formula	space group	case	functional	remark	result	expt.
AgBaO₄Sb	P-42c	-	TASK	doubtful	hole effective mass (harmonic mean over directions) 2.685 m_0	-
Ca2SnPbAsP	P4mm	+3% biaxial strain in the (001) plane, other dimensions held	r2SCAN	-	density of states within about 0.2 eV of the Fermi energy 0.246 states/eV per atom; energy relative to the unstrained structure 17.75 meV per atom; mean in-plane stress σ∥ (positive = tensile) 3.196 GPa	-
Ag₃CoSc₄	P4/mmm	+3.6% axial strain in the [001] direction	AM05	-	magnetic moment per atom 0.0 μB/atom	-
Ni₇Zr	P-6m2	keeping the NbNi₇ lattice	PBEsol	-	elastic tensor component C13 165.1 GPa; elastic tensor component C33 398.3 GPa; elastic tensor component C44 67.34 GPa; largest local magnetic moment (spin contribution) 0.262 μ_B; Poisson's ratio (Hill) 0.353; isotropic aggregate VP 6.016 km/s	-
L10 PtCo	P4/mmm	-	PBEsol	not the ground state	mean atomic volume 13 Å³/atom	volume 13.34 Å³/atom (diffraction)
Ta5Nb3Mn4In4	I4mm	at 5 GPa	r2SCAN	-	length of lattice vector a 5.855 Å; unit-cell parameter c 15.40 Å; crystal density 11.72 g/cm3; average nearest-neighbor distance 2.672 Å; shortest Nb–neighbor distance in the first coordination shell 2.598 Å; maximum first-shell bond length around niobium 3.125 Å	-
Ge₃In₈	C2/m	+3.6% equibiaxial strain in (001)	vdW-DF-C09	doubtful	density of states within about 0.4 eV of the Fermi energy 0.447 states/eV per atom	-
Co₃Nb₂NiSi₄	P-4m2	-	vdW-DF-cx	-	magnetic moment per atom 0.0 μB/atom	-